First-principles data

* Cs$_2$Ag$_2$ZrS$_3$Se [P1]: optB88-vdW enthalpy of formation -1.2 eV per atom
* TiPdSi [F-43m]: GGA-PBEsol enthalpy of formation -0.7 eV per atom
* ScMnFe$_2$Co$_2$ [Imm2]: GAM enthalpy of formation -0.1 eV per atom
* TiMoGe [Pmmn]: GGA-PBEsol enthalpy of formation -0.5 eV per atom
* CaCl2-type ruthenium(IV) oxide [Pnnm]: HSE06 enthalpy of formation -1.0 eV per atom [measured: RuO2 (P42/mnm): formation enthalpy = -305 kJ/mol]
* TiPdIn [Cmcm]: GGA-PBEsol enthalpy of formation -0.5 eV per atom
* Ba$_2$Ag$_5$BiSe$_5$S [Cm]: r2SCAN+rVV10 enthalpy of formation -0.9 eV per atom
* Rh$_2$Cu$_3$ [I4/mmm]: SOGGA enthalpy of formation 0.1 eV per atom
* LaHfCu$_2$ [P4/mmm]: PET-OMat-S (machine-learned potential) enthalpy of formation -0.1 eV per atom
* BiNbO$_4$ (bismuth niobate) [C2/c]: vdW-DF-cx (remark: doubtful: it includes the strain energy of another functional's geometry) enthalpy of formation -2.2 eV per atom
* La1 N2 Ni2 Sr1 [P-4m2, tetragonal]: vdW-DF-cx (remark: doubtful: it includes the strain energy of another functional's geometry) enthalpy of formation -0.9 eV per atom
* MgCu4Zn2Ga [P4/mmm]: r2SCAN+SOC enthalpy of formation -0.1 eV per atom
* Sb$_4$SSe$_5$ [C2/m]: HSE06 (remark: doubtful: it includes the strain energy of another functional's geometry) enthalpy of formation -0.2 eV per atom
* TiGaN$_2$ [R3m]: r2SCAN+SOC (remark: doubtful: it includes the strain energy of another functional's geometry) enthalpy of formation -1.1 eV per atom
* CGe4Si [P3m1]: r²SCAN enthalpy of formation 0.4 eV per atom
* VPd [P2/m]: SevenNet-l3i5 (machine-learned potential) enthalpy of formation -0.2 eV per atom
* ScRbO$_2$ [P6$_3$/mmc]: MACE-MPA-0 (machine-learned potential) enthalpy of formation -2.5 eV per atom
* BaMgAg$_2$ [R-3m]: SOGGA enthalpy of formation -0.2 eV per atom
* Cd$_3$Zn$_3$S$_5$Te [P3m1]: SevenNet-0 (machine-learned potential) enthalpy of formation -0.6 eV per atom
* CaCuSi$_2$ [P6$_3$/mmc]: AM05 enthalpy of formation -0.3 eV per atom
* Al$_2$P [P-3m1]: HSE06 enthalpy of formation 0.1 eV per atom
* AuAlS$_2$ [Ibam]: HSE06+D3(BJ) (remark: doubtful: it includes the strain energy of another functional's geometry) enthalpy of formation -0.8 eV per atom
* CdGa$_2$Se$_3$Te [P1]: BEEF-vdW enthalpy of formation -0.6 eV per atom
* NbRhSi [F-43m]: RPA@r2SCAN enthalpy of formation -0.6 eV per atom
* Hf$_2$Zr$_4$Ga$_3$O$_3$ [P1]: LDA (remark: doubtful: it includes the strain energy of another functional's geometry) enthalpy of formation -1.7 eV per atom
* Ni5Cu [P4/mmm]: HSE06 enthalpy of formation 0.0 eV per atom
* La$_2$AgAu [Amm2]: GGA-PBEsol enthalpy of formation -0.5 eV per atom
* cubic caesium cadmium chloride: BEEF-vdW enthalpy of formation -1.6 eV per atom [measured: CsCdCl3 (6-layer polytype, P63/mmc): formation enthalpy = -873 kJ/mol (powder, 298.1 K, solution calorimetry)]
* InAl$_2$BSb$_4$ [R3m]: LDA enthalpy of formation 0.1 eV per atom
* B$_2$NP [Pmc2$_1$]: PET-OMat-S (machine-learned potential) enthalpy of formation -0.4 eV per atom
* KLiBe$_2$P$_2$ [P-3m1]: MS0 enthalpy of formation -0.6 eV per atom
* TlIn4I2Br3 [Imm2]: HSE06 enthalpy of formation -0.7 eV per atom